Calculated properties

HfWO5 (Pm) was studied in HSE06, where its computed widest band gap in the vicinity of the Fermi level equals 2.738 eV and its computed gap between the highest occupied and lowest unoccupied levels equals 2.738 eV.
A potassium-for-strontium substitution (8-fold site) in monoclinic Sr2SiO4 (sublattice concentration 1/8) was studied in HSE06, where its computed widest band gap in the vicinity of the Fermi level equals 4.587 eV, its computed gap between the highest occupied and lowest unoccupied levels equals 1.297 eV, its M_tot per cell equals 1 Bohr magnetons and its maximum atom-resolved spin moment equals 0.402 Bohr magnetons.
Within HSE06, a phosphorus-for-nitrogen substitution (site 3 of 4) in Sr2NbN3 (C2/c) (sublattice concentration 1/12) is found to have a computed widest band gap in the vicinity of the Fermi level of 2.862 eV and a computed gap between the highest occupied and lowest unoccupied levels of 2.862 eV.
Nb substituting for Sn in Cu2ZnSnS4 (I-42m) (1 in 4) was studied in B3LYP, where its computed widest band gap in the vicinity of the Fermi level equals 0.997 eV, its computed gap between the highest occupied and lowest unoccupied levels equals 0.997 eV, its M_tot per cell equals 1 Bohr magnetons and its maximum atom-resolved spin moment equals 0.666 Bohr magnetons.
A chromium-for-antimony substitution in α-Sb2Te3 (sublattice concentration 1/14) was studied in r2SCAN+rVV10, where its computed widest band gap in the vicinity of the Fermi level equals 0.216 eV and its computed gap between the highest occupied and lowest unoccupied levels equals 0.216 eV. In the lab, undoped Sb2Te3 (layered quintuple-layer structure, R-3m) shows a band gap of 0.2 eV (scanning tunneling spectroscopy).
Within DD-r2SCANH, Mg3N2 (Ia-3) is found to have a computed widest band gap in the vicinity of the Fermi level of 3.540 eV and a computed gap between the highest occupied and lowest unoccupied levels of 3.540 eV. In experiments on it, the band gap is 2.8 eV.
Within DD-RSH-CAM, monoclinic Ga2S3 (Cc) is found to have a computed widest band gap in the vicinity of the Fermi level of 3.454 eV and a computed gap between the highest occupied and lowest unoccupied levels of 3.454 eV. In the lab, it shows a band gap of 3.4 eV.
A scandium-for-vanadium substitution in MgV2O6 (C2/m) (sublattice concentration 1/6) was studied in DD-r2SCANH (remark: doubtful), where its computed widest band gap in the vicinity of the Fermi level equals 3.793 eV.